Calculated properties

Calculations on rock-salt GaAs (No. 225) with DFT (PBEsol) yield a B0 of 86 GPa. As measured, GaAs (F-43m) has a bulk modulus of 74.8 GPa.

Calculations on ordered Hf0.25Zr0.75S2 (No. 121) (at p = 1.5 GPa) with revPBE yield a me* of 0.25 m_e.

Calculations on CaMgNH (I41md) with PET-OMAD-S+D3(BJ) (machine-learned potential) yield a ΔEf of -0.79 eV/atom.

Calculations on BiSr2AsO6 (No. 87) (-4.5% equibiaxial strain in (001), other strain components zero) with HSE06@PBE yield a computed minimum direct band gap of 3.926 eV.

Calculations on 2H-WS2 (No. 194) (at p = 0.5 GPa) with rev-vdW-DF2 yield a volume of 17.8 Å³/atom. In experiments on WS2 (P63/mmc) at ambient pressure, the volume is 17.68 Å³/atom (diffraction).

Calculations on GeS2 (No. 72) with DFT-LDA yield a volume of 23.7 Å³/atom. Experimentally, GeS2 (I-42d) has a volume of 22.88 Å³/atom (diffraction).

Calculations on Al2GaP3 (No. 44) with PET-MAD-S 1.6 (machine-learned potential) yield a minimum optical phonon frequency ω_min at the Γ point (imaginary modes negative) of 117.4 cm⁻¹.

With PBE+D3(BJ), we obtain for BiSb3SeTe5 (No. 160) (+3% strain applied along the [1-100] axis) a lattice parameter a of 4.349 Å, a length of lattice vector c of 58.46 Å, a density of 6.846 g cm⁻³, a mean nearest-neighbor separation of 3.012 Å, a shortest Sb–neighbor distance in the first coordination shell of 2.843 Å and a maximum first-shell bond length around antimony of 3.194 Å.

Calculations on TiHfMn2O6 (No. 146) (+1% equibiaxial strain in (0001), other strain components zero) with DFT (PBEsol) yield a highest spin magnetic moment among all atomic sites of 4.554 μB.

With PET-OMAD-S (machine-learned potential), we obtain for Mo3WHf2N6 (No. 156) (ε_biax = -2.25% in the (0001) plane) a volume of 10.1 Å³/atom.

With DFT-LDA, we obtain for CaTlCl3 (No. 221) (constrained to the CsCaCl3 lattice) a minimum optical phonon frequency ω_min at the Γ point (imaginary modes negative) of -54.62 cm⁻¹.

Calculations on vacancy-ordered double perovskite Cs2PbCl6 (Fm-3m) (+2.25% uniaxial strain along [111], other dimensions held) with HSE06@PBE yield a computed minimum direct band gap of 2.578 eV.

With PET-MAD-S 1.6 (machine-learned potential), we obtain for Pb3Si (No. 156) a GH of 13.22 GPa, a Hill-averaged Young's modulus of 35.51 GPa, an elastic tensor component C11 of 55.93 GPa, an elastic tensor component C12 of 29.59 GPa, an elastic tensor component C13 of 27.02 GPa and an elastic tensor component C33 of 60.72 GPa.

With DFT (PBE), we obtain for NbBiLi2O6 (No. 146) (constrained to the Li2TaNbO6 lattice) a mean nearest-neighbor separation of 1.953 Å and a mean distance between the bismuth site and the 6 closest atoms of 2.115 Å.

Calculations on an atomically thin sheet of MoO3 (+2.4% equibiaxial in-plane strain) with revTPSS yield a strain energy of 7.871 meV/atom and a mean in-plane stress (σxx + σyy)/2 (negative in compression) of 2.992 N/m.

With PET-MAD-S 1.6 (machine-learned potential), we obtain for TiHfO4 (F-43m) (+1% biaxial strain in the (001) plane, other dimensions held) a strain energy of 2.846 meV/atom and an average in-plane stress (tensile positive) of 1.666 GPa.

Calculations on 1T-PtSe2 with optB88-vdW (remark: doubtful: it relaxed to a cell whose proportions differ from the given one's by over 8%) yield a GH of 27.14 GPa, a Hill-averaged Young's modulus of 67.27 GPa, an elastic tensor component C11 of 157.1 GPa, an elastic tensor component C12 of 50.26 GPa, an elastic tensor component C13 of 27.31 GPa and an elastic tensor component C33 of 25.04 GPa. Experimentally, PtSe2 (layered, P-3m1) has a C33 of 31.8 GPa (film, low-frequency Raman and coherent phonon spectroscopy).

With DFT (PBEsol), we obtain for AlGaSc2N4 (No. 123) a hole effective mass mh* harmonically averaged over directions of 0.252 m_e, a GH of 159.0 GPa, a Hill-averaged Young's modulus of 383.5 GPa, an elastic tensor component C11 of 461.3 GPa and an elastic tensor component C12 of 66.79 GPa.

Calculations on ScBN2 (No. 187) with r2SCAN+rVV10 yield a volume of 14.6 Å³/atom.

Calculations on MoW2Nb (No. 47) (+1.12% shear, axes [100] and [001]) with DFT (PBEsol) yield an electronic DOS in a window of about ±0.2 eV centered on the Fermi energy of 0.420 states/eV per atom, an average vF of 7.681 10⁵ m/s, a strain energy of 0.539 meV/atom and a τ of 1.048 GPa.

Calculations on Ga6InSb7 (No. 160) (+1% strain applied along the [11-20] axis) with DFT (PBE) yield a mean lateral strain ε_lat of -0.253 %.

With SevenNet-0 (machine-learned potential), we obtain for Ag3Zn3InSn (Pm) a GH of 9.17 GPa, a Hill-averaged Young's modulus of 26.18 GPa, a Hill-averaged Poisson ratio of 0.427, a longitudinal acoustic velocity (polycrystalline average) of 2.996 km/s, a vt (polycrystal) of 1.069 km/s and a θD from elastic constants of 134.4 K.

Calculations on RuSrO3 (No. 140) with DFT (PBEsol) yield a lattice parameter a of 5.489 Å, a length of lattice vector c of 7.911 Å, a density of 6.597 g cm⁻³ and a mean nearest-neighbor separation of 2.086 Å. Experiment gives RuSrO3 (orthorhombic, Pnma) a density of 6.484 g/cm³.

With r2SCAN meta-GGA, we obtain for HfMoSi2C4 (P3m1) (-3% biaxial strain in the (0001) plane, other dimensions held) a strain energy of 34.57 meV/atom and an average in-plane stress (tensile positive) of -15.86 GPa.